Calculated properties

Compound; Symmetry; Case; Functional; Remark; Result; experimental value
Ruddlesden–Popper Na2La2Ti3O10; -; at 2 GPa; PBEsol; -; CBM effective mass 0.58 mₑ; -
Sc2GaN3; I4/mmm; on the lattice of Sc2InN3; HSEsol; -; theoretical E_g^dir 1.690 eV; -
Na3As-type Na3Sb; -; -; LDA; -; atomic volume 27 Å³/atom; volume = 29.48 Å³/atom (diffraction)
HfS2; -; sheet; MACE-MPA-0 (machine-learned potential); without LO-TO splitting; highest optical phonon frequency at Γ 324 cm-1; -
RuPdNi2Ge4; Pm; -; LDA; -; D(E) averaged from about 0.2 eV below to about 0.2 eV above E_F 0.368 states/eV per atom; -
ordered Ta0.25Nb0.75O2; Cmmm; -; SevenNet-0 (machine-learned potential); -; ΔE_f -2.5 eV per atom; -
LaLuO3; P6_3/mmc; -; MACE-MPA-0 (machine-learned potential); -; ΔE_f -3.7 eV per atom; -
Ge3C; P6_3mc; -; PET-OMat-S (machine-learned potential); -; minimum optical phonon frequency ω_min at the Γ point (imaginary modes negative) 55.76 cm-1; -